Calculated properties

Q: What does PET-MAD-S 1.6 (machine-learned potential) give for WV4C4P (R-3m)?
A: The lowest zone-centre optic mode frequency (negative when imaginary) is 68.71 cm-1.

Q: What does PBEsol give for Sn3Cu7Ni2 (P3m1) (at 20 GPa)?
A: The DOS within ~0.4 eV of E_F is 0.285 states/eV per atom.

Q: What does PBEsol give for SbGaN2 (P-3m1) (on the lattice of AlGaN2)?
A: The theoretical band gap is 0.00 eV.

Q: What does SevenNet-0 (machine-learned potential) give for Ni6FeMn2 (C2/m)?
A: The formation energy per atom is -0.03 eV/atom.

Q: What does r2SCAN+D3(BJ) give for C5N4 (R3c) (+2.25% shear strain between [1-100] and [11-20]) (remark: doubtful)?
A: The conduction-band effective mass is 2.13 m_e.

Task: estimate the MACE-MPA-0+D3(BJ) (machine-learned potential) result for AlKTe2 (P4_2/m) (-1.5% biaxial strain in the (001) plane).
Answer: atomic volume 44.1 A^3/atom

Task: estimate the DD-r2SCANH result for RbZnInCl6 (P312).
Answer: theoretical min. direct gap 7.104 eV

In the lab, unstrained Ca3SnO (Pm-3m) shows a volume of 22.59 Å³/atom (diffraction).
Q: What does HSE06 give for antiperovskite Ca3SnO (Pm-3m) (-0.75% biaxial strain in the (110) plane)?
A: The atomic volume is 22.3 A^3/atom.

Task: estimate the mBJ result for PtZr2S6 (P-31m).
Answer: 50th-percentile optical transition energy 4.189 eV

Q: What does BEEF-vdW give for IrMn3Ti2Hf2 (Pmmm)?
A: The DOS within ~0.2 eV of E_F is 0.770 states/eV per atom, the spin polarisation in the vicinity of the Fermi level is -47.29 % and the largest local magnetic moment (spin contribution) is 0.574 Bohr magnetons.

Q: What does r2SCAN+rVV10 give for Mo2W2Se3Te5 (P3m1)?
A: The atomic volume is 23.8 A^3/atom.

Task: estimate the LDA result for Bi2CdSr2 (Cmc2_1) (remark: doubtful: it includes the strain energy of another functional's geometry).
Answer: formation energy per atom -0.80 eV/atom